[DFT (LDA)] V2RhCoGe2 (Pmn21) (remark: doubtful: it includes the strain energy of another functional's geometry): heat of formation = -0.39 eV/atom
[DFT-PBE] Sc5AlN6 (C2/m): heat of formation = -1.75 eV/atom
[RPBE] ZrTi3Si8 (Pmm2): heat of formation = -0.55 eV/atom
[DFT-PBE] C15 ZrMn2, spins ferromagnetic: heat of formation = -0.21 eV/atom; vs expt.: ZrMn2 (P63/mmc): formation enthalpy -74.1 kJ/mol (powder, high-temperature direct synthesis calorimetry)
[PET-OMat-S (machine-learned potential)] PbSb2Te4, sheet: heat of formation = -0.20 eV/atom
[DFT-PBE] In2GaAlS6 (Cm): heat of formation = -0.64 eV/atom
[DFT-PBEsol] MnTe (R-3m) (remark: doubtful): heat of formation = 0.03 eV/atom; vs expt.: MnTe (P63/mmc): formation enthalpy -111.3 kJ/mol, or -0.5768 eV/atom (powder, 298 K, calorimetry)
[DFT-PBEsol] ScBa2NbO6 (P4/mmm): heat of formation = -3.18 eV/atom
[DFT-PBE] ZrNb2RuSi4 (Pm) (remark: doubtful: it includes the strain energy of another functional's geometry): heat of formation = -0.57 eV/atom
[DFT-PBE] Ga3AlP4 (Cm) (remark: doubtful: it includes the strain energy of another functional's geometry): heat of formation = -0.46 eV/atom
[DFT-r2SCAN] InAl3O6 (R3) (remark: doubtful: it includes the strain energy of another functional's geometry): heat of formation = -2.85 eV/atom
[PBE+rVV10L] Te2MoO9 (Cmmm) (remark: doubtful: it includes the strain energy of another functional's geometry): heat of formation = -1.18 eV/atom
[DFT (LDA)] Ba2HgZnO4 (P2) (remark: doubtful: it includes the strain energy of another functional's geometry): heat of formation = -2.08 eV/atom
[PET-OMat-S (machine-learned potential)] HfSSe, sheet: heat of formation = -1.47 eV/atom
[DFT-PBE] GaAl2Sb3 (P3m1) (remark: doubtful: it includes the strain energy of another functional's geometry): heat of formation = -0.17 eV/atom
[DFT (LDA)] Cs2SnPbCl6 (P4/mmm): heat of formation = -1.64 eV/atom
[DFT-PBE] Sr2F3Cl (R3m): heat of formation = -3.55 eV/atom
[PBE+U] Rb4Mn3O6 (P-1): heat of formation = -1.77 eV/atom
[DFT-PBE] Zn2SSe (R-3m): heat of formation = -0.44 eV/atom
[SevenNet-0+D3(BJ) (machine-learned potential)] Sc2Sb2Se3Te3 (Cm): heat of formation = -0.81 eV/atom
[DFT-r2SCAN] Cs2GeF6 (Fm-3m): heat of formation = -3.02 eV/atom
[DFT-PBEsol] Cs3AuSe (P63/mmc): heat of formation = -0.53 eV/atom
[PET-OMat-S (machine-learned potential)] Y6GaAlC2 (P4/mmm): heat of formation = -0.49 eV/atom
[LAK] WSnSe4 (P-6m2) (remark: doubtful: it includes the strain energy of another functional's geometry): heat of formation = -0.13 eV/atom
[DFT-PBEsol] CoPd3GeSi3 (Pm): heat of formation = -0.58 eV/atom
[DFT-PBEsol] KScHf2O6 (I-42m) (remark: doubtful): heat of formation = -3.14 eV/atom
[DFT-PBEsol] CdSnSbCl (Amm2): heat of formation = -0.25 eV/atom
[DFT (LDA)] ZrTiN2 (R-3m): heat of formation = -2.36 eV/atom
[PET-MAD-S 1.6+D3(BJ) (machine-learned potential)] HfSn4S8Se2 (P3m1): heat of formation = -0.82 eV/atom
[optB88-vdW] HfTi3Si8 (Amm2): heat of formation = -0.47 eV/atom
[DFT-PBEsol] wurtzite AlP: heat of formation = -0.58 eV/atom; vs expt.: AlP (zinc blende, F-43m): formation enthalpy -167 kJ/mol (298 K)
[LAK] SnSiO4 (P-6m2) (remark: doubtful: it includes the strain energy of another functional's geometry): heat of formation = -2.23 eV/atom